[PBEsol+DMFT at 600 K with no U on the anions] BiMg₂FeO₆ in R3: photon energy at which an insulator's DMFT absorption coefficient reaches 5 μm⁻¹ = 1.3 eV, optical absorption coefficient α at λ = 633 nm (DMFT) = 9.4 per μm, DMFT reflectance at 633 nm = 16 %, computed paramagnetic bandgap Eg in the dynamical mean-field theory optics calculation = 0.6 eV, DMFT solar absorptance of an insulating film 200 nm thick = 71 %
[hybrid DFT (HSE06)] Cd₆PdO₈ in Fm3̄m: computed direct band gap = 1.52 eV
[hybrid DFT (HSE06)] SrAlF₅ in P2₁/c: computed direct band gap = 9.94 eV, computed SOC-corrected band gap = 9.92 eV
[DFT (PBEsol)] V₈Sn in R3̄, (21̄1̄3)-oriented surface: workfunction = 4.72 eV
[r²SCAN+rVV10] In₄Sb₃Se in I4/mmm: bulk modulus K = 60 GPa
[r²SCAN, with independent particles] MgGa5O8 in F-43m: k_film(248 nm) = 0.03, thin-film refractive index (n) at λ = 248 nm = 1.99
[DFT (r2SCAN)] Cu6MoO8 in Pm-3 (remark: the magnetic order is undecided): largest atomic magnetic moment = 1.22 μB, μ_0M_s = 0.00 T
[r²SCAN+rVV10] LiGe₂Te₃ in C2/m: net spin moment = 0.00 μB/atom
[hybrid DFT (HSE06)] AuCrS₂ in R3̄m: ω_max(Γ) in HSE06 without LO-TO splitting = 435 cm^-1
[r²SCAN+rVV10] SnGeSe2 in Pm (remark: without scattering by electrons): κL along a at room temperature (BTE, r2SCAN) = 1.62 W/m·K, κph(300 K) parallel to b from the Peierls–Boltzmann equation at the r²SCAN level = 2.23 W/m·K, κL along c at room temperature (r2SCAN-BTE) = 1.45 W/m·K, isotopically pure average lattice thermal conductivity at room temperature (r2SCAN, BTE) = 1.78 W/m·K, r2SCAN-BTE phonon thermal conductivity at room temperature, maximised over all directions = 2.23 W/m·K
[r²SCAN, from the optical spectrum] NbCoSi in Pnma: conduction-electron plasma energy = 1.63 eV
[hybrid DFT (HSE06)] Ga₂GeS in I4̄2d: E_f = -0.36 eV/atom
[hybrid DFT (HSE06)] Cu₂ZrSe₃ in C2/m: computed direct band gap = 1.28 eV
[Meep, on r²SCAN+rVV10] Sb₁₆Te₃ in R3̄m: WGP extinction ratio at 193 nm = 8.6 dB, transmission of the wire grid at 193 nm = 24 %
[DFT (r2SCAN)] Ba₃Zn₂P₄ in C2/m: cutoff MFP giving half of the total lattice thermal conductivity at room temperature by the BTE with the r2SCAN meta-GGA = 31.6 nm, τ_4ph⁻¹/τ_tot⁻¹ for heat-carrying modes (r2SCAN-BTE, T = 300 K) = 6.4 %
[DFT (PBEsol)] ZnTi₂VN₂ in P6₃/mmc: E_f = -1.16 eV/atom
[DFT (r2SCAN)] Zn₃ScGaO₆ in R3m: κL along a at room temperature (BTE, r2SCAN) = 23.81 W/m·K, κph(300 K) parallel to b from the Peierls–Boltzmann equation at the r²SCAN level = 23.81 W/m·K, κL along c at room temperature (r2SCAN-BTE) = 10.82 W/m·K, cutoff MFP giving half of the total lattice thermal conductivity at room temperature by the BTE with the r2SCAN meta-GGA = 79.6 nm, isotopically pure average lattice thermal conductivity at room temperature (r2SCAN, BTE) = 20.34 W/m·K, τ_4ph⁻¹/τ_tot⁻¹ for heat-carrying modes (r2SCAN-BTE, T = 300 K) = 7.0 %
[DFT (r2SCAN)] Zr₆ON₂ in Pnnm, (101)-oriented surface: γ_surf = 2.22 J m⁻²
[DFT (r2SCAN)] TiCd in P4/nmm: atomic volume = 18.8 A^3/atom [experiment: volume = 18.88 Å³/atom (diffraction)]
[r²SCAN, with HSE06's ε∞] Gd₃AlO₆ in Cmc2₁: ω_max(Γ) with LO–TO splitting = 789 cm^-1
[DFT (r2SCAN)] C15 ZrFe₂, (210)-oriented surface: γ_surf = 2.51 J m⁻²
[hybrid DFT (HSE06)] ordered GeTe₀.₅S₀.₅ in P2₁/m: low-frequency dielectric constant = 136.5
[PBE0] LaZrSbO₆ in P312: atomic volume = 14.4 A^3/atom
[AMSET without the carriers' screening of phonons (r²SCAN's bands fitted to HSE06's, with spin-orbit coupling)] Ca₆Sn₂NF in Fm3̄m: p-type carrier mobility at 600 K computed with AMSET = 126 cm2/V·s, maximum p-type power factor at 600 K from AMSET = 15.7 μW/(cm K²), thermoelectric power from AMSET for 10¹⁹ holes/cm³ at 600 K = 255 uV/K, peak p-type ZT at 600 K with an assumed lattice thermal conductivity = 0.59, hole drift mobility along the second-best axis at T = 600 K from AMSET = 126 cm2/V·s, 1/τ_POP (holes, pure crystal, 600 K) = 69.9 per ps